| Compound | Space group | Theory | Volume [Å³ per atom] | expt. |
|---|---|---|---|---|
| calcium chloride hydroxide | P3m1, #156 | r2SCAN+rVV10 | 16 | - |
| Pd₄HfSc₅ | P4/mmm, #123 | r²SCAN | 19 | - |
| AuAg₂Pt | C2/m, #12 | r²SCAN | 17 | - |
| ScMg2Al | Pmmm | r²SCAN | 21 | - |
| Na3NiRh3O8 | R-3m | r2SCAN+U | 11 | - |
| Ir₁₂VHf₃ | P4/mmm, #123 | r²SCAN | 15 | - |
| Cu₄Ba₃Si₄ | C2/m, #12 | r²SCAN | 22 | - |
| Pd4GaSn | Pnma | r²SCAN | 16 | - |
| C₆H₁₆I₄N₂Pb | P2₁/c, #14 | r2SCAN+rVV10 | 15 | volume 15.28 Å³/atom (173 K, diffraction) |
| MgSrTe₂ | Pnma, #62 | r2SCAN+rVV10 | 36 | - |
| Sn₂Zn₂Ba | I4/mmm, #139 | r²SCAN | 26 | Sn2Zn2Ba (P4/nmm): volume 24.92 Å³/atom (diffraction) |
| Cr₃LiFr₂F₁₂ | R-3m, #166 | r2SCAN+U | 15 | - |
| GaCo₃La₂ | Fmmm, #69 | r²SCAN | 21 | - |
| PdRh₂La₄ | I-42d, #122 | r²SCAN | 27 | - |
| 4H-Ge | P63/mmc | r²SCAN | 23 | Ge (Fd-3m): volume 22.63 Å³/atom (298 K, diffraction) |
| Fe5O3F7 | P1 | r2SCAN+U | 11 | - |